Computed values

At the HSE03 level, Ni₃Pd₆Sn₂Bi (space group P3m1) shows a V/N of 15.4 A^3/atom.

According to HSE06+D3, TiZr3S4Se4 (space group P3m1) (-1% uniaxial strain along [1-100]) has a calculated smallest direct gap of 0.936 eV, a strain energy of 1.005 meV/atom and a σ (uniaxial, tension positive) of -1.239 GPa.

According to vdW-DF, MgAg₂GeSe₄ (space group Ama2) has a D(E) averaged from about 0.4 eV below to about 0.4 eV above E_F of 0.402 states/eV per atom.

According to PBEsol, Ba₄AsTe₂I (space group I4/mmm) has a calculated smallest direct gap of 0.689 eV.

At the r2SCAN+D3(BJ)-ATM level, C₁₄H₁₀N₄O₄ (space group P1̄) shows a V/N of 10.2 A^3/atom. In the lab, it shows a volume of 10.53 Å³/atom (298 K, diffraction).

At the SevenNet-l3i5 (machine-learned potential) level, CaMg₂Ru (space group Cmcm) shows a ΔH_f of -0.04 eV atom⁻¹.

At the PBEsol level, HfNb₅VN₇ (space group I4mm) shows a D(E) averaged from about 0.4 eV below to about 0.4 eV above E_F of 0.456 states/eV per atom, a spin polarization around the Fermi energy of 3.64 % and a maximum spin magnetic moment on a single atom of 0.566 Bohr magnetons.

At the PET-OMat-S (machine-learned potential) level, Y₂Mn₃CoPb₄ (space group P4̄m2) (remark: not the ground state) shows a V/N of 22.9 A^3/atom.

At the HSE06 level, MgBeMn₂Te₄ (space group Cm) (uniaxial strain ε = +3% along [010]) shows an electron effective mass of 0.72 m_0.

At the PBEsol level, Cs₂NaAgF₆ (space group Fm3̄m) (remark: doubtful: the average over energy may be far from the value at the Fermi level itself, and can even change the other way) shows a D(E) averaged from about 0.2 eV below to about 0.2 eV above E_F of 0.934 states/eV per atom.

At the PBEsol level, TiCr6Ge6 (space group P6/mmm) shows a V/N of 13.3 A^3/atom.

At the MACE-MPA-0 (machine-learned potential) level, AuRhGeS₄ (space group Imma) shows a B_0 of 86 GPa.

According to GW (G₀W₀@HSE06), rhombohedral double perovskite Ba₂BiSbO₆ has a calculated band gap of 3.37 eV.

According to r2SCAN, AuZn5 (space group F-43m) has a mass density of 9.865 g/cm³, a mean nearest-neighbour distance of 2.640 Å, a lattice parameter along the a axis of 7.066 Å and a closest interatomic contact involving gold of 2.929 Å.

According to PBEsol, Fe₂VCSn (space group P4/mmm) (remark: not the ground state) has a transverse wave speed c_T in a polycrystalline solid of 3.482 km s⁻¹ and a Debye temperature (elastic) of 505.5 K.

At the r2SCAN level, Cu₇Cd (space group Fm3̄m) shows a mass density of 9.249 g/cm³, a mean nearest-neighbour distance of 2.605 Å, a lattice parameter along the a axis of 7.369 Å and a ⟨d_NN⟩ (Cd site, 12-fold coordination) of 2.605 Å.

At the LDA level, WMn₂AlB₄ (space group Pmmm) (lattice fixed to that of CrMn₂AlB₄) shows a calculated band gap of 0.00 eV.

According to PET-OMat-S (machine-learned potential), HfTi5Ge4 (space group P4/m) has a V/N of 16.7 A^3/atom.

At the PET-OMat-S (machine-learned potential) level, CaFePtSi₂ (space group I4̄m2) shows a ΔH_f of -0.72 eV atom⁻¹.

At the MACE-MPA-0 (machine-learned potential) level, Na₆O₂ClBr (space group Cmmm) shows a shear modulus (VRH average) of 20.65 GPa, a Young's modulus E in the Hill approximation of 48.84 GPa, a ν_VRH of 0.183, a longitudinal sound velocity v_l (polycrystalline) of 4.744 km s⁻¹, a transverse wave speed c_T in a polycrystalline solid of 2.956 km s⁻¹ and a Debye temperature (elastic) of 357.0 K.

According to SevenNet-0 (machine-learned potential), Mn₂IrCo₂CuAl₂ (space group I222) has a ΔH_f of -0.37 eV atom⁻¹.

According to HSE06+D3, alpha-CO (space group P2₁3) has a calculated smallest direct gap of 8.046 eV, a second-order elastic constant C11 of 3.49 GPa, a second-order elastic constant C12 of 3.21 GPa and a second-order elastic constant C44 of 2.28 GPa. Experiment gives it a C11 of 2.41 GPa (α, 61 K, ultrasonic) and a C12 of 1.44 GPa (α, 61 K, ultrasonic).

According to r2SCAN+D3(BJ), NiS₂ (space group P3̄m1) has a B_0 of 61 GPa. As measured, NiS2 (vaesite, Pa-3) has a bulk modulus of 109 GPa (linear P-V fit to 4 GPa, static compression).

At the MGGAC level, YRu₃AlSb (space group P6̄m2) shows a calculated band gap of 0.00 eV.